Calculations on the Pd-Au-Zn compound PdAu$_2$Zn in I$\bar{4}$m2, tetragonal (constrained to the NiAu$_2$Zn lattice) with HSEsol yield a calculated band gap E$_g$ of 0.00 eV.
With HSEsol, we obtain for alpha-Ga$_2$O$_3$ a calculated band gap E$_g$ of 4.46 eV. As measured, Ga2O3 (R-3c) has a band gap of 5.1 eV (α, corundum).
With HSE06+D3, we obtain for Se$_5$S$_3$ in P1, triclinic a calculated band gap E$_g$ of 2.47 eV.
With HSE06+D3, we obtain for CNH6F in R3m (+1.5% biaxial strain in the (0001) plane) a calculated band gap E$_g$ of 8.00 eV.
Calculations on scandium oxide (ScO$_2$) in P$\bar{1}$, triclinic (uniaxial ε_[001] = +3%, ε$_⊥$ = 0) with HSE06 yield a calculated band gap E$_g$ of 0.00 eV.
With HISS, we obtain for the Ir-Al compound IrAl$_5$ in Pmmm, orthorhombic (+1.6% (010) biaxial strain) a calculated band gap E$_g$ of 0.00 eV.
With evGW0@r²SCAN, we obtain for NaMgSb in P4/nmm a calculated band gap E$_g$ of 1.88 eV.
Calculations on strontium platinum hydride (Sr$_2$PtH$_4$) in I4/mmm, tetragonal with HSE06 yield a calculated band gap E$_g$ of 1.35 eV.
Calculations on Ga$_3$Sr$_3$Ge$_2$SbO$_{14}$ in P321, trigonal with SOGGA yield a calculated band gap E$_g$ of 3.18 eV.
With r²SCAN, we obtain for ScGaAl2N4 in R3m (+1.5% biaxial strain in the (0001) plane) a calculated band gap E$_g$ of 3.05 eV.
Calculations on yttrium gallium hydride (YGaH$_6$) in R$\bar{3}$m, rhombohedral (+2% (0001) biaxial strain) with SCAN+rVV10 yield a calculated band gap E$_g$ of 0.00 eV.
With HSE06, we obtain for lithium titanium rhodium germanide (LiTiRhGe) in F$\bar{4}$3m, cubic a calculated band gap E$_g$ of 1.89 eV.
Calculations on Sc$_2$Ba$_2$P$_2$O in I4/mmm, tetragonal with r²SCAN yield a calculated band gap E$_g$ of 0.00 eV.
Calculations on sodium barium arsenide (NaBaAs) in F$\bar{4}$3m, cubic (constrained to the NaBaSb lattice) with HSE06 yield a calculated band gap E$_g$ of 1.22 eV.
Calculations on CaF2-type NiSi$_2$ (shear strain of +2.25% between the [110] and [001] directions) with GGA-PBEsol yield a calculated band gap E$_g$ of 0.00 eV.
Calculations on orthorhombic LaGaO3 in Pnma (+1.5% biaxial strain in the (001) plane, other dimensions held) with HSE06 yield a calculated band gap E$_g$ of 5.13 eV. Experiment gives unstrained LaGaO3 (Pnma) a band gap of 4.4 eV.
Calculations on silver zinc aluminum telluride (AgZnAlTe$_3$) in Cm, monoclinic with HSE06 yield a calculated band gap E$_g$ of 1.50 eV.
With HSE06, we obtain for barium lutetium oxide (Ba$_3$Lu$_4$O$_9$) in R32, rhombohedral (under biaxial strain of +2% in the (0001) plane, other dimensions fixed) a calculated band gap E$_g$ of 4.54 eV. Experimentally, unstrained Ba3Lu4O9 (R3) has a band gap of 5.64 eV (powder, diffuse reflectance).
Calculations on scandium aluminum nitride (Sc$_2$AlN$_3$) in P$\bar{3}$m1, trigonal (under biaxial strain of -1.5% in the (0001) plane, other dimensions fixed) with evGW0@PBEsol yield a calculated band gap E$_g$ of 1.55 eV.
With HSE06+D3(BJ), we obtain for CdCa$_2$IBr$_5$ in Cm, monoclinic a calculated band gap E$_g$ of 3.75 eV.
Calculations on wurtzite-derived Zn$_2$PN$_3$ (+1% strain applied along the [100] axis) with HSE06 yield a calculated band gap E$_g$ of 4.15 eV. In the lab, unstrained Zn2PN3 (Cmc21) shows a band gap of 3.8 eV (powder, 295 K, diffuse reflectance).
Calculations on sodium silver bromide (NaAgBr$_2$) in R$\bar{3}$m, rhombohedral with GGA-PBEsol yield a calculated band gap E$_g$ of 2.00 eV.
Calculations on MgCdSi2As4 in I-4 (-1.2% uniaxial strain along [110]) with PBE0-1/3 yield a calculated band gap E$_g$ of 3.01 eV.
With HSE06, we obtain for CuAgZnIn in F-43m a calculated band gap E$_g$ of 0.00 eV.
Calculations on ordered Ge$_{0.25}$Si$_{0.75}$ in P$\bar{4}$m2, tetragonal (external pressure of 6 GPa) with HSE03 yield a calculated band gap E$_g$ of 0.67 eV.
Calculations on zinc-blende CdTe in F-43m (-1% biaxial strain in the (110) plane) with HSE06 yield a calculated band gap E$_g$ of 1.51 eV. Experiment gives unstrained CdTe (F-43m) a band gap of 1.5 eV (bulk).
Calculations on HgCd$_2$SeTe$_2$ in Cm, monoclinic with HSE12s yield a calculated band gap E$_g$ of 0.93 eV.
Calculations on c-Zr$_3$N$_4$ (+2% (001) biaxial strain) with r²SCAN+SOC yield a calculated band gap E$_g$ of 0.95 eV. Experiment gives unstrained Zr3N4 (cubic Th3P4 type, I-43d) a band gap of 1.6 eV (direct; spectroscopy combined with theory, soft X-ray spectroscopy).
Calculations on ordered In$_{0.25}$Al$_{0.75}$P in Pmm2, orthorhombic with HISS yield a calculated band gap E$_g$ of 2.45 eV.
Calculations on Sr2AsI in R-3m (+3% uniaxial strain along [1-100], other dimensions held) with TASK yield a calculated band gap E$_g$ of 2.73 eV.
With HSE06, we obtain for silver actinium lanthanum selenide (Ag$_2$AcLaSe$_4$) in P2/m, monoclinic a calculated band gap E$_g$ of 2.52 eV.
Calculations on the Ti-Au compound Ti$_2$Au in I4/mcm, tetragonal with HSE06 yield a calculated band gap E$_g$ of 0.00 eV.